First-principles data

ordered Ge₀.₇₅Si₀.₂₅O₂ (space group R3̄), (0001) biaxial strain, ε = +1.2%
functional: PBEsol
lattice parameter along the a axis: 6.616 Å
lattice constant c: 8.116 Å
ρ_calc: 6.055 g/cm³
average nearest-neighbor distance ⟨dNN⟩: 1.871 Å
shortest center-to-vertex distance in the O coordination polyhedron: 1.839 Å
longest O–X distance (X = first-shell neighbor): 1.970 Å

CuPt-ordered Ga2AsSb (space group R3m)
functional: PET-MAD-S 1.6 (machine-learned potential)
remark: without LO-TO splitting
highest Γ-point phonon frequency: 252 cm⁻¹

ordered Ta₀.₂₅Nb₀.₇₅P (space group C2), -1.5% [100] uniaxial strain
functional: r2SCAN+rVV10
calculated band-gap energy: 0.00 eV

ordered InP₀.₅As₀.₅ (space group Ima2)
functional: PET-OMAD-S (machine-learned potential)
shear modulus (VRH average): 28.16 GPa
E_Hill: 72.88 GPa
max. Γ phonon freq. (computed cell): 311.7 cm⁻¹
ΔE relative to the R3m configuration: -0.785 meV/atom
Poisson's ratio νH in the Hill approximation: 0.294
HV (empirical estimate): 4.253 GPa

AuCu₂NiSn₂ (space group I4mm)
functional: LAK
calculated band-gap energy: 0.00 eV

K5Cl4I (space group R-3m), at 2 GPa
functional: PBEsol
static εr: 4.6

ZnNi2O4 (space group Fd-3m), +1% biaxial strain in the (111) plane
functional: CHGNet 0.3.0 (machine-learned potential)
energy relative to the unstrained structure: -0.838 meV/atom
mean in-plane stress (negative in compression): 1.355 GPa

InNbO₆Pb₂ (space group Amm2), (100) biaxial strain, ε = +2%
functional: revPBE
calculated direct gap Eg,dir: 2.809 eV

GaNaS₂ (space group P6̄m2)
functional: LDA
cell volume per atom: 22.8 Å³/atom

CuI₆Zn₂, 2D slab
functional: HSE06
remark: doubtful: the k-mesh, or the interpolation on it, may be too coarse
maximum local spin moment: 0.135 μB

Mo₃N₄Zr (space group Cmmm)
functional: PBE
cell volume per atom: 10.6 Å³/atom

LiHF2 (space group R-3m)
functional: r2SCANh
calculated direct gap Eg,dir: 10.22 eV

ordered ZnS₀.₅Se₀.₅ (space group P4̄m2)
functional: Stillinger-Weber (force field)
shear modulus (VRH average): 35.23 GPa
E_Hill: 92.72 GPa
elastic tensor component C11: 121.8 GPa
elastic tensor component C12: 54.97 GPa
elastic tensor component C13: 69.41 GPa
elastic tensor component C33: 127.7 GPa

MgCePd (space group P-62m)
functional: PBEsol
cell volume per atom: 21.8 Å³/atom
experiment: volume = 23.25 Å³/atom (diffraction)

O₃Sr₂Te₃Zr₂ (space group Pmmm)
functional: LAK
calculated band-gap energy: 0.34 eV

NaCl-type CdSe
functional: SCAN
remark: doubtful
DOS within ~0.2 eV of EF: 0.087 states/eV per atom

Cs₂FeMnS₄ (space group Imm2), (001) biaxial strain, ε = -1%
functional: PBE
remark: not the ground state
total magnetic moment per atom: 0.54 μB/atom

CuGe₂ (space group Fmmm)
functional: PBEsol
DOS within ~0.4 eV of EF: 0.349 states/eV per atom

ordered InP₀.₂₅As₀.₇₅ (space group I4̄2m)
functional: GFN1-xTB (tight binding)
cell volume per atom: 27.7 Å³/atom

BiNi₃Si₅ (space group P3m1)
functional: SevenNet-0 (machine-learned potential)
remark: without LO-TO splitting
highest Γ-point phonon frequency: 352 cm⁻¹

Cd3SSeTe (space group Imm2), +2% biaxial strain in the (001) plane
functional: HSE06@PBE
calculated direct gap Eg,dir: 1.197 eV

ordered SiAs₀.₅P₀.₅, 2D slab, +2% in-plane biaxial strain
functional: PBE
energy relative to the unstrained structure: 7.311 meV/atom
average in-plane stress σ2D (+ tensile, − compressive): 1.841 N/m

HfS₄Sn (space group P3m1), (0001) biaxial strain, ε = -2%
functional: PET-OMat-S+D3(BJ) (machine-learned potential)
energy relative to the unstrained structure: 9.625 meV/atom
mean in-plane stress (negative in compression): -3.576 GPa

In₂STe₂, 2D slab
functional: PBE
remark: without LO-TO splitting
highest Γ-point phonon frequency: 236 cm⁻¹

HfO₃Sr (space group Imma)
functional: HSE03
calculated direct gap Eg,dir: 5.477 eV
experiment: HfO3Sr (Pnma): band gap = 6.1 eV (film, spectroscopic ellipsometry)

Tl3AsSe3 (space group R3m)
functional: TPSS
cell volume per atom: 29.5 Å³/atom
experiment: volume = 28.50 Å³/atom (diffraction)

Ti4VN5 (space group R-3m)
functional: PBEsol
DOS within ~0.2 eV of EF: 0.448 states/eV per atom

ordered CoGe₀.₅Si₀.₅ (space group Pmn2₁)
functional: WC
total magnetic moment per atom: 0.14 μB/atom

SbScSe₃ (space group R3m)
functional: PBE+D3(BJ)
remark: without LO-TO splitting
highest Γ-point phonon frequency: 269 cm⁻¹

PbSnF4 (space group C2221), +2% biaxial strain in the (010) plane, other dimensions held
functional: r2SCAN
average nearest-neighbor distance ⟨dNN⟩: 2.201 Å
shortest center-to-vertex distance in the Sn coordination polyhedron: 2.102 Å
longest Sn–X distance (X = first-shell neighbor): 2.301 Å

Ag₂AuGa₂ (space group Aea2)
functional: PBEsol
formation energy from the elements: -0.01 eV per atom

C₃O₈Ti (space group Cmmm)
functional: MACE-MPA-0 (machine-learned potential)
remark: doubtful: it relaxed to a cell whose proportions differ from the given one's by over 8%
formation energy from the elements: -0.41 eV per atom